1. AlAsSZn (11-20) in R3m, no. 160: r2SCAN meta-GGA E_vac − E_VBM 5.74 eV
2. Zn2BeO3 in Imm2: r2SCAN meta-GGA heat of formation -2.02 eV atom⁻¹
3. wurtzite InN in P63mc: HSE06 hybrid DFT calculated bandgap energy 0.67 eV [experimental value: band gap 0.7 eV (photoluminescence)]
4. Li2NaO4V in I-42m, no. 121: r2SCAN+U volume per atom 11.3 Å^3/atom
5. Al4C5Hf2 in R-3m, no. 166: r2SCAN meta-GGA volume per atom 11.8 Å^3/atom
6. Co2IrRh in R3m, no. 160: r2SCAN meta-GGA net magnetization 0.00 μB/atom
7. LaAgTe2 in R-3m: r2SCAN+rVV10 D_calc 6.69 g/cm³, energy above the lowest-energy combination of other phases 127 meV/atom, cohesion energy 4.18 eV atom⁻¹
8. Ga8Mg7PbS8Se12 in P3m1, no. 156: HSE06+D3 heat of formation -1.06 eV atom⁻¹
9. B4ReY (010) in Pbam, no. 55: r2SCAN meta-GGA WF 4.16 eV
10. AtTl in Fm-3m, no. 225: HSE06 hybrid DFT volume per atom 46.9 Å^3/atom
11. Si3O3N2 in Cmc21: r2SCAN meta-GGA K0 147 GPa
12. Pt3Re (0001) in R-3m, no. 166: r2SCAN meta-GGA CO adsorption energy (r2SCAN) -1.55 eV